First-principles data

1. Er2CdS4 in Fd-3m: OFR2 unit-cell parameter a 11.071 angstrom [observed: a = 11.1 Å (spinel)]
2. hexagonal Pr3Ga3Ge2O10S3 in P-62c, hexagonal: revTPSS unit-cell parameter a 10.123 angstrom, lattice constant c 7.419 angstrom
3. Au in Fm-3m: MS2 unit-cell parameter a 4.076 angstrom [observed: a = 4.078 Å (fcc)]
4. orthorhombic KCN in Pmmn, orthorhombic: r²SCAN unit-cell parameter a 4.199 angstrom, b 6.085 angstrom, lattice constant c 5.300 angstrom [observed: a = 4.2 Å (neutron diffraction, on the paper's own axes)]
5. tetragonal Li2EuGeS4 in I-42m, tetragonal: BEEF-vdW unit-cell parameter a 6.549 angstrom, lattice constant c 7.931 angstrom [observed: a = 6.545, c = 7.696 Å (tetragonal, 173 K)]
6. monoclinic Bi3O4Cl in C2/c, monoclinic: HSE06 unit-cell parameter a 19.549 angstrom, b 5.718 angstrom, lattice constant c 5.770 angstrom, lattice angle β 105.54 deg
7. zircon-type LuPO4 in I41/amd: r2SCAN+D3 unit-cell parameter a 6.774 angstrom, lattice constant c 5.945 angstrom [observed: a = 6.783, c = 5.947 Å (diffraction)]
8. tetragonal LaC2 in I4/mmm, tetragonal: revPBE unit-cell parameter a 3.981 angstrom, lattice constant c 6.599 angstrom [observed: a = 3.92, c = 6.55 Å (C11, CaC2 type)]
9. HoN in Fm-3m: optB86b-vdW unit-cell parameter a 4.848 angstrom [observed: a = 4.874 Å (NaCl type)]
10. c-BAs: LDA unit-cell parameter a 4.732 angstrom [observed: a = 4.777 Å (zinc blende, single crystal, 300 K, single-crystal XRD)]
11. Tl2CdSnSe4 in I-42m: r2SCAN+rVV10 unit-cell parameter a 8.045 angstrom, lattice constant c 6.885 angstrom [observed: a = 8.049, c = 6.857 Å (polycrystal, powder X-ray diffraction)]
12. monoclinic CdP4 in P21/c, monoclinic: PBE unit-cell parameter a 5.325 angstrom, b 5.207 angstrom, lattice constant c 7.713 angstrom, lattice angle β 99.23 deg [observed: a = 5.27, b = 5.19, c = 7.66 Å (X-ray diffraction, on the paper's own axes)]
13. γ′-Ni3Al in Pm-3m: vdW-DF3-opt2 unit-cell parameter a 3.541 angstrom [observed: a = 3.589 Å (L1_2, 298 K)]
14. alpha-CeC2: vdW-DF-cx unit-cell parameter a 3.721 angstrom, lattice constant c 6.283 angstrom [observed: a = 3.878, c = 6.488 Å (diffraction)]
15. cubic InTe in Fm-3m, cubic: vdW-DF3-opt2 unit-cell parameter a 6.227 angstrom [observed: a = 6.154 Å (NaCl type, metastable, retained from high pressure, X-ray powder diffraction)]
16. cubic ZrB12 in Fm-3m, cubic: optB86b-vdW unit-cell parameter a 7.401 angstrom [observed: a = 7.408 Å]